GGA-PBE gives Ni2NCl (P-4m2, No. 115) (remark: doubtful: it includes the strain energy of another functional's geometry) a formation enthalpy of 0.2 eV/atom.
PBE+U gives Pb3Fe2WO9 (P-3m1, No. 164) a formation enthalpy of -1.8 eV/atom.
GGA-PBEsol predicts that Be4ReGa (F-43m, No. 216) has a volume per atom of 10 A^3/atom.
PBE+U predicts that K4Zr3V2O12 (P-3m1, No. 164) has a largest atomic spin magnetic moment of 1.140 μB.
GGA-PBE gives SmVB4 (Pbam, No. 55) (remark: 4f levels left out) a computed lowest unoccupied minus highest occupied band energy on the Brillouin-zone sampling grid (can exceed the band gap, 0 if smaller than 0.1 eV) of 0.00 eV.
MACE-MPA-0 (machine-learned potential) predicts that Pt4GeV (P-6m2, No. 187) (-1.2% isotropic strain within the (0001) plane) has a volume per atom of 15 A^3/atom.
GGA-PBEsol predicts that Ga2Al4PAs5 (P3m1) (+2.4% shear strain between [0001] and [1-100]) has a mean NN distance of 2.428 Å, a minimum first-shell coordination distance d_min of P of 2.381 Å and a d_max from P to its first coordination shell of 2.414 Å.
r²SCAN+D3(BJ) predicts that Al4N3As (P3m1, No. 156) (fixed Al4N3P cell) (remark: doubtful: a control may not isolate what it is meant to, or may not be quite as described) has a density of states within about 0.4 eV of the Fermi energy of 0.148 states/eV per atom.
GGA-PBE gives VCrMo4N6 (P3m1, No. 156) a density of states within about 0.4 eV of the Fermi energy of 0.564 states/eV per atom.
GGA-PBEsol gives AgIn3 (Immm) (remark: doubtful) an average vF of 10.91 10⁵ m/s.
GGA-PBE gives ordered Ga0.6Al0.4P (R3m, No. 160) a lattice constant a of 3.894 Å, a cell parameter along the c axis of 47.68 Å, a calculated density of 3.326 g/cm3 and a mean NN distance of 2.382 Å.
GGA-PBEsol predicts that NiAs-type MgS has a static dielectric constant of 14. Experiment gives MgS (rock salt, Fm-3m) a static permittivity of 11.
PET-OMat-S (machine-learned potential) predicts that ZnCo3C (Pm-3m) has a volume per atom of 10 A^3/atom.
GGA-PBE gives MoAg (R-3m, No. 166) (remark: doubtful) an average vF of 6.074 10⁵ m/s.
GGA-PBE predicts that B1 MgO (+3% isotropic strain within the (111) plane) has a static dielectric constant of 13. Measurements on unstrained MgO (Fm-3m) find a static permittivity of 9.8 (at 10 GHz).
revTPSS predicts that InB4Sb5 (R3m, No. 160) has a density of states within about 0.2 eV of the Fermi energy of 0.245 states/eV per atom.
GGA-PBEsol gives RuCoSi2 (P4/mmm, No. 123) a lowest optical phonon frequency at Γ (imaginary shown as negative) of 133.8 cm⁻¹.
GW (G0W0@PBE) gives cubic LaAlO3 (Pm-3m, No. 221) (+1% isotropic strain within the (001) plane) a computed lowest direct bandgap of 4.775 eV. Experiment gives unstrained LaAlO3 (R-3c) a band gap of 5.6 eV (single crystal, optical measurement).
GGA-PBEsol gives ScGaB2N4 (Amm2) (+1% uniaxial strain along [010]) a volume per atom of 9 A^3/atom.
optB88-vdW gives TaNbO5 (P2/m, No. 10) (-2.4% isotropic strain within the (001) plane) a hole effective mass mh* harmonically averaged over directions of 3.602 m_0.
vdW-DF-cx gives GaSBr (Pmmn, No. 59) a hole effective mass mh* harmonically averaged over directions of 0.694 m_0.
MACE-MPA-0 (machine-learned potential) predicts that Ta6Co7 (R-3m) has an elastic tensor component C44 of 66.43 GPa.
r²SCAN+D3(BJ) predicts that ordered GaTe0.25Se0.375S0.375 (Cm, No. 8) has an average electron effective mass of 0.27 m_0.
PBE+rVV10L gives ordered ZrS1.5Te0.5 (P3m1, No. 156) (-3% isotropic strain within the (0001) plane) a density of states within about 0.2 eV of the Fermi energy of 0.565 states/eV per atom.
SevenNet-l3i5 (machine-learned potential) gives ordered Hf0.25Zr0.25Ti0.5N (Pmmm, No. 47) (remark: without LO-TO splitting) a maximum zone-center phonon frequency (no LO-TO splitting) of 573 cm⁻¹.
PET-MAD-S 1.6 (machine-learned potential) gives Sr4AlVO8 (C2/m) (remark: without LO-TO splitting) a maximum zone-center phonon frequency (no LO-TO splitting) of 715 cm⁻¹.
revPBE predicts that ordered SnS0.5Se0.5Te (P3m1, No. 156) (fixed Pt2SSeTe2 cell) has a density of states within about 0.2 eV of the Fermi energy of 0.415 states/eV per atom.
mBJ gives La4LuSc3O12 (P-1, No. 2) (shear strain of +1.5% between the [010] and [100] directions) an average electron effective mass of 1.45 m_0.
PBEsol+D3(BJ) predicts that In2GaAlS5O (Cm) (-3.6% uniaxial strain along [010]) has a computed lowest direct bandgap of 0.406 eV.
r²SCAN+rVV10 predicts that Zr4S2SeTe5 (Pm) (on the lattice of Mo4S2SeTe5) has a computed bandgap of 0.0 eV.
GGA-PBE gives CoSe (Cmcm, No. 63) (+2% isotropic strain within the (001) plane) a lattice constant a of 3.699 Å, a lattice parameter b of 6.399 Å, a cell parameter along the c axis of 5.153 Å, a calculated density of 7.510 g/cm3, a mean NN distance of 2.489 Å and a minimum first-shell coordination distance d_min of Se of 2.489 Å. As measured, unstrained CoSe (NiAs type, P63/mmc) has a density of 7.65 g/cm³.
GGA-PBE predicts that ZrWGe4 (P2, No. 3) ((001)-plane biaxial strain: +1.5%, cell clamped out of plane) has a density of states within about 0.4 eV of the Fermi energy of 0.373 states/eV per atom, an energy relative to the unstrained structure of 7.865 meV/atom and a mean in-plane stress σ∥ (positive = tensile) of 4.987 GPa.